Compound; Symmetry; System; Method; Remark; Result; experiment
ThCr2Si2-type Ni₂CeAs₂; -; -; r2SCAN; -; "ρ_calc 8.08 g/cm³; decomposition energy (negative if stable) 39 meV per atom; E_coh 4.67 eV per atom; DOS at E_F 0.39 per eV per atom"; -
CrSn2; C2/c; -; PBE; -; cell volume per atom 20.6 Å³/atom; CrSn2 (Fddd): volume = 19.68 Å³/atom (diffraction)
Bi₂PrO₄Cl; P4/mmm, no. 123; -; HSE06; 4f levels left out; computed minimum direct energy gap 2.65 eV; -
As; P-3m1, no. 164; -; r²SCAN+rVV10; -; cell volume per atom 25.3 Å³/atom; As (R-3m): volume = 21.53 Å³/atom (diffraction)
TiHf₂N₄; Fd-3m, no. 227; -; r²SCAN+rVV10; -; "ρ_calc 8.81 g/cm³; E_coh 7.12 eV per atom"; -
CoMnF4; Cm; -; r²SCAN+U; -; ΔH_f -2.62 eV per atom; -
Cd₂Ca₃Sr₃; P4/mmm, no. 123; -; r2SCAN; -; net magnetization 0.00 μB per atom; -
Co₂AcSrO₆; I-4m2, no. 119; -; r2SCAN; -; ΔH_f -2.27 eV per atom; -
wurtzite MnO; P63mc; -; r2SCAN; -; computed E_g 0.65 eV; MnO (Fm-3m): band gap = 3.7 eV
C15b Ni₄MgNd; -; -; PBE; 4f moments left out; net magnetization 0.00 μB per atom; -
SiO2; Aea2; -; PBE; -; ΔH_f -2.74 eV per atom; SiO2 (alpha quartz, P3121): formation enthalpy = -910.94 kJ/mol, or -3.1471 eV/atom
InIr₂Pa₂; P4/mbm, no. 127; -; r2SCAN; -; cell volume per atom 21.4 Å³/atom; -
NbReCl6; Fm-3m; -; r2SCAN; -; cell volume per atom 28.6 Å³/atom; -
AuYSe₂; C2/m, no. 12; -; r²SCAN+rVV10; -; net magnetization 0.00 μB per atom; -
Li₂IBr; Pmc2₁, no. 26; -; r²SCAN+rVV10; -; "ρ_calc 3.24 g/cm³; decomposition energy (negative if stable) 14 meV per atom; E_coh 3.08 eV per atom"; -
TiGe₂; Cmcm, no. 63; -; PBE; -; net magnetization 0.00 μB per atom; -
CoYC₂; Cc, no. 9; -; PBE; -; computed E_g 0.00 eV; -
Bi₂O₃; C2/m, no. 12; -; r²SCAN+rVV10; -; "ρ_calc 8.59 g/cm³; E_coh 4.02 eV per atom"; "Bi2O3 (P21/c): cohesive energy = 3.61 eV per atom (heats of formation); Bi2O3 (phase not stated): density = 9.044 g/cm³ (from fused basic nitrate)"
SiC; Pbca, no. 61; -; HSE06; -; computed E_g 3.54 eV; SiC (6H, P63mc): band gap = 3.02 eV (0 K, indirect)
MnTe; P4/nmm, no. 129; transition: Néel; PBE+U linear response, mean field; -; Néel temperature in the mean-field approximation (linear response) 735 K; -
VHgF₆; P-1, no. 2; -; r²SCAN+rVV10; -; "ρ_calc 5.70 g/cm³; decomposition energy (negative if stable) -4 meV per atom; E_coh 3.96 eV per atom"; -
Ta₃HfGe₂; P4mm, no. 99; -; PBE; -; net magnetization 0.00 μB per atom; -
PbAgF₆; P-1, no. 2; -; r²SCAN+rVV10; -; "ρ_calc 6.09 g/cm³; decomposition energy (negative if stable) 17 meV per atom; E_coh 3.25 eV per atom"; -
YKCs₂Br₆; P2₁/c, no. 14; -; HSE06; -; computed E_g 5.75 eV; -